DFT results

Experimentally, N2 (Pa-3) has an optical gap of 8.5 eV (film, 6 K, VUV absorption). Calculations on N (C2/m) (at 1 GPa) with r2SCAN+D3(BJ) yield a computed smallest direct gap of 7.583 eV.

Calculations on AuYO2 (P63/mmc) (+3% uniaxial strain along [11-20], other dimensions held) with AM05 yield a computed smallest direct gap of 2.794 eV.

As measured, CdTiO3 (Pnma) has a band gap of 2.8 eV (powder, diffuse reflectance). With M08-SO, we obtain for CdTiO3 (Pnma) a computed smallest direct gap of 7.022 eV and a median energy of the optical transitions of 10.91 eV.

When HfS3 (monoclinic ZrSe3-type, P21/m) is measured, the smallest direct gap is 2.3 eV (nanostructure, UV-vis-NIR absorption). Calculations on HfS3 (P21/m) (+1% uniaxial strain along [010]) with HSE06+D3 yield a computed smallest direct gap of 2.041 eV, an energy relative to the unstrained cell of 0.929 meV/atom and a uniaxial stress, positive in tension of 1.527 GPa.

Experiment gives MgTe (F-43m) a band gap of 3.4 eV (zincblende, direct, low temperature). Calculations on MgTe (F-43m) with hybrid DFT (HSE06) yield a computed smallest direct gap of 3.247 eV.

With hybrid DFT (HSE06), we obtain for CuPN2 (I-42d) (-2.4% uniaxial strain along [001], other dimensions held) a computed smallest direct gap of 3.730 eV, a median energy of the optical transitions of 10.30 eV, an energy relative to the unstrained cell of 6.491 meV/atom and a uniaxial stress, positive in tension of -8.592 GPa.

With PBE0, we obtain for Bi6Se4S2Te3 (Cm) a computed smallest direct gap of 2.275 eV.

With GW (G₀W₀@PBE), we obtain for K3Cl2Br (P-3m1) a computed smallest direct gap of 7.398 eV.

With HSE06+D3, we obtain for SiCl3 (R-3) (-0.8% biaxial strain in the (0001) plane) a computed smallest direct gap of 6.584 eV, a hole mass (harmonic mean over directions) of 2.483 m_e, an energy relative to the unstrained cell of 0.279 meV/atom and a mean in-plane stress, positive in tension of -0.113 GPa.

With DFT (r2SCAN), we obtain for Rb2ZnF2I2 (I4/mmm) a computed smallest direct gap of 3.183 eV.

Calculations on Zn2RbBr5 (C2) (on the lattice of RbZn2I5) with M05-2X yield a computed smallest direct gap of 7.351 eV.

Calculations on C9F5N (P-1) with rev-vdW-DF2 yield a computed smallest direct gap of 2.841 eV.